{"compound": "stishovite (SiO2)", "space_group": "P42/mnm", "system": "+0.75% shear strain between [110] and [001]", "method": "PBEsol", "remark": "doubtful: differences from other cells or methods may come from unequal k-meshes, smearings or other settings; without LO-TO splitting", "highest zone-center phonon [cm-1]": 926, "measured": "unstrained SiO2 (P42/mnm): highest zone-centre phonon 966.2 cm⁻¹ (Raman)"}
{"compound": "AlBN2", "space_group": "P-4m2, No. 115", "system": "ε_biax = +2% in the (100) plane", "method": "PBE", "static dielectric constant": 12}
{"compound": "LuTaS4 (lutetium tantalum sulfide)", "space_group": "P-4m2, No. 115", "method": "SevenNet-0 (machine-learned potential)", "lowest optical phonon at the zone centre (negative if imaginary) [cm⁻¹]": 76.06}
{"compound": "Hf2Zr2CN3", "space_group": "P-6m2, No. 187", "system": "lattice parameters set to Hf2Mo2CN3 values", "method": "PBE", "density of states within about 0.2 eV of the Fermi level [states/eV per atom]": 0.326}
{"compound": "InAuSb2", "space_group": "P-4m2", "method": "PBE", "density [g/cm³]": 6.928, "mean distance to the nearest neighbour [Å]": 2.743, "lattice constant a [Å]": 4.632, "mean distance from the Au site to its 4 nearest neighbours [Å]": 2.696}
{"compound": "Pd3Ni4Ge4Si", "space_group": "I4mm", "system": "+1% biaxial strain in the (001) plane", "method": "r2SCAN", "lattice constant a [Å]": 5.325, "lattice constant c [Å]": 11.76, "density [g/cm³]": 8.693, "mean distance to the nearest neighbour [Å]": 2.413, "shortest distance from Pd to its first shell of neighbours [Å]": 2.392, "longest distance from Pd to its first shell of neighbours [Å]": 2.757}
{"compound": "TaHfC2 (tantalum hafnium carbide)", "space_group": "P-3m1, No. 164", "method": "PET-OMAD-S (machine-learned potential)", "remark": "without LO-TO splitting", "highest zone-center phonon [cm-1]": 646}
{"compound": "WMoSe4", "system": "sheet, -2% biaxial strain in its plane", "method": "HSE06", "calculated band gap [eV]": 2.0}
{"compound": "Hf4AlN3 (hafnium aluminum nitride)", "space_group": "P6_3/mmc, No. 194", "system": "ε_biax = -1% in the (0001) plane", "method": "PBEsol", "calculated band gap [eV]": 0.0}
{"compound": "Li4YTaO6 (lithium yttrium tantalum oxide)", "space_group": "C2, No. 5", "system": "under uniaxial strain of +2.4% in the [100] direction", "method": "PBEsol", "longest distance from O to its first shell of neighbours [Å]": 2.492, "mean transverse strain [%]": -0.443}
{"compound": "Li2TaNbO6 (lithium tantalum niobium oxide)", "space_group": "R-3, No. 148", "system": "under uniaxial strain of +3% in the [11-20] direction, other dimensions fixed", "method": "HSE06@PBE", "calculated band gap [eV]": 4.6}
{"compound": "GaIn2N3 (gallium indium nitride)", "space_group": "P-3m1, No. 164", "method": "PBE", "elastic constant C33 [GPa]": 357.6, "elastic constant C44 [GPa]": 91.65, "Poisson's ratio (Hill average)": 0.307, "longitudinal speed of sound in a polycrystal [km/s]": 5.872, "transverse speed of sound in a polycrystal [km/s]": 3.100, "elastic Debye temperature [K]": 451.4}